| Formula | Symmetry | Case | Functional | Remark | Result | lab value |
|---|---|---|---|---|---|---|
| L10 NiFe | P4/mmm | under 15 GPa | DFT (r2SCAN) | - | average volume per atom 10.5 Å³ per atom | NiFe (P4/mmm) at ambient pressure: volume = 11.49 Å³/atom (diffraction) |
| zinc-blende ZnS | - | - | HSEsol | - | calculated energy gap 3.23 eV | band gap = 3.6 eV (sphalerite) |
| ordered InAs0.5Sb0.5 | Pmn21 | - | PET-OMat-S (machine-learned potential) | - | lowest Γ-point phonon frequency excluding acoustic modes (imaginary reported as negative) 39.59 cm-1 | - |
| Al1 Cu1 | P63/mmc | - | DFT (r2SCAN) | - | calculated energy gap 0.00 eV | Al1 Cu1 (body-centered orthorhombic): band gap = 0 eV (metallic, no gap) |
| SnSiO4 | Cmmm | +1.6% biaxial strain in the (100) plane, other dimensions held | DFT (LDA) | - | E_strained − E_unstrained 9.261 meV atom⁻¹; average in-plane stress (tensile positive) 9.228 GPa | - |
| O10 Sb1 Ta2 V1 | Pm | - | DFT (LDA) | - | average electron effective mass 0.84 m_0 | - |
| Co1 Ti1 | R-3m | - | DFT (PBEsol) | doubtful | electronic DOS in a window of about ±0.2 eV centered on the Fermi energy 1.033 states/eV per atom | - |
| Al3 As1 P2 | P3m1 | at the lattice parameters of Ga3P2As | PBE+D3 | - | lowest Γ-point phonon frequency excluding acoustic modes (imaginary reported as negative) 78.92 cm-1 | - |
| In2 S3 | Imm2 | - | DFT (LDA) | - | ΔE_f -0.61 eV per atom | In2 S3 (I41/amd): formation enthalpy = -355.6 kJ/mol (298 K) |
| Bi2 S3 | - | sheet | rVV10 | - | ionization potential (IP) 6.61 eV | - |
| ordered Sn1.5Ge0.5C | Imm2 | - | rev-vdW-DF2 | - | electronic DOS in a window of about ±0.2 eV centered on the Fermi energy 0.090 states/eV per atom | - |
| ScInBN3 | P3m1 | - | PET-MAD-S 1.6 (machine-learned potential) | - | ΔE_f -0.10 eV per atom | - |
| Br6 Cs5 Rb1 | P2/m | - | WC | - | lowest Γ-point phonon frequency excluding acoustic modes (imaginary reported as negative) 35.40 cm-1 | - |
| clinopyroxene CaMgSi2O6 | - | uniaxial strain ∥ [010]: +1.5% | PET-OMat-S (machine-learned potential) | - | average volume per atom 11.5 Å³ per atom | unstrained CaMgSi2O6 (C2/c): volume = 10.98 Å³/atom (diffraction) |
| C3 Si5 | P-43m | - | PBEsol+D3 | - | calculated energy gap 0.00 eV | - |
| IrCo2 | P3m1 | - | DFT (PBE) | - | lattice parameter a 2.644 angstrom; c 12.29 angstrom; calculated density 13.84 g/cm3; nearest-neighbor distance averaged over all atoms 2.528 angstrom; shortest Ir–neighbor distance in the first coordination shell 2.588 angstrom; largest Ir–ligand distance in the first coordination shell 2.644 angstrom | - |
| Fe1 In2 Ni1 Sm1 | I-4m2 | - | DFT (PBEsol) | - | average volume per atom 20.4 Å³ per atom | - |
| In2Ga6Se5S3 | P3m1 | +0.8% uniaxial strain along [11-20] | PBE+D3(BJ) | - | average electron effective mass 0.13 m_0 | - |
| Br2 Cu1 F2 Sb1 | Pmn21 | - | HSEsol | - | calculated lowest direct band-gap energy E_dir 2.102 eV | - |
| Nb1 S2 Se2 W1 | P3m1 | - | PBE+D3(BJ) | - | lattice parameter a 3.286 angstrom; c 12.33 angstrom; calculated density 7.181 g/cm3; nearest-neighbor distance averaged over all atoms 2.478 angstrom; shortest W–neighbor distance in the first coordination shell 2.424 angstrom; largest W–ligand distance in the first coordination shell 2.546 angstrom | - |
| C1 Co3 Fe3 Ga2 | P4mm | under 3 GPa | DFT (PBEsol) | - | electronic DOS in a window of about ±0.2 eV centered on the Fermi energy 0.733 states/eV per atom; spin polarisation of the electronic states near the Fermi level -63.94 %; max. atomic spin moment m_s 2.386 μ_B | - |
| TaNSe | P21/c | +1.6% uniaxial strain along [010], other dimensions held | DFT (r2SCAN) | - | calculated energy gap 0.00 eV | - |
| CuPt-ordered Ga2PAs | R3m | - | HSEsol | - | calculated lowest direct band-gap energy E_dir 1.847 eV | GaP0.5As0.5 (alloy, F-43m): smallest direct gap = 2.04 eV (polycrystal, 1e+17 carriers per cm³, 300 K, electroreflectance) |
| C4 Mo3 Ta1 | Pm-3m | at the lattice parameters of TaV3C4 | DFT (r2SCAN) | - | Hill shear modulus 241.4 GPa; E_VRH 625.2 GPa; second-order elastic constant C11 1048 GPa; second-order elastic constant C12 237.8 GPa; second-order elastic constant C44 168.4 GPa | - |
| ordered MoS0.5Se1.5 | P3m1 | - | PBE+D3(BJ) | - | lattice parameter a 3.244 angstrom; c 12.57 angstrom; calculated density 6.683 g/cm3; nearest-neighbor distance averaged over all atoms 2.485 angstrom | - |
| O6 Pb1 Sr2 Zr1 | Amm2 | - | SCAN | - | calculated energy gap 1.16 eV | - |
| SrNbO2Se | P4/mmm | - | DFT (LDA) | - | lattice parameter a 4.040 angstrom; c 5.109 angstrom; calculated density 5.805 g/cm3; nearest-neighbor distance averaged over all atoms 2.294 angstrom; shortest Nb–neighbor distance in the first coordination shell 2.020 angstrom; largest Nb–ligand distance in the first coordination shell 2.020 angstrom | - |
| Co1 Ge6 Ni1 Ru1 | C2/m | - | DFT (PBEsol) | - | ΔE_f -0.18 eV per atom | - |
| Ba1 C1 Cl1 N1 S1 | P21/m | uniaxial strain ∥ [010]: +1.5% | PET-OMat-S+D3(BJ) (machine-learned potential) | - | E_strained − E_unstrained 0.376 meV atom⁻¹; applied uniaxial stress (σ > 0 for tension) 0.332 GPa | - |
| ordered MoS1.5Se0.5 | P3m1 | strained +2.4% in shear between [11-20] and [0001] | DFT (r2SCAN) | - | hole eff. mass (directional harmonic avg.) 0.734 m_0 | - |
| Pb1 S1 Te1 Zn1 | P4/mmm | - | DFT (PBEsol) | - | electronic DOS in a window of about ±0.2 eV centered on the Fermi energy 0.339 states/eV per atom; average Fermi velocity 5.633 10⁵ m/s | - |
| zinc-blende GaN | F-43m | (110) in-plane biaxial strain of +3% | GFN1-xTB (tight binding) | - | E_strained − E_unstrained 13.75 meV atom⁻¹; average in-plane stress (tensile positive) 5.439 GPa | - |